compound; space group; case; measured; method; remark; computed band gap [eV]
Y2Ni3SbCl; R3m; -; -; LDA; -; 0.00
hexagonal Co4MoTi; P-6m2, No. 187; applied [0001]–[1-100] shear of +1.2%; -; PBE; -; 0.00
monoclinic ZnCdO2; Cm, No. 8; -; -; PBE; doubtful: so small a gap may close between the k-points; 0.08
monoclinic AlInYN3; C2/m, No. 12; -; -; HSE06; -; 2.64
monoclinic PtSnS4; P2/m, No. 10; +2% biaxial strain parallel to (100), zero out-of-plane strain; -; PBE+D3(BJ); -; 0.67
tetragonal TaPd3; I4/mmm, No. 139; at the lattice parameters of Pd3Cu; -; r2SCAN; -; 0.00
hexagonal NbAs; P63/mmc, No. 194; -; NbAs (I41md): band gap = 0 eV (metallic, no gap); HSEsol; -; 0.00
tetragonal SnGeO4; I-4m2, No. 119; under uniaxial strain of +2.4% in the [001] direction; -; GW (G0W0 from PBE); -; 2.37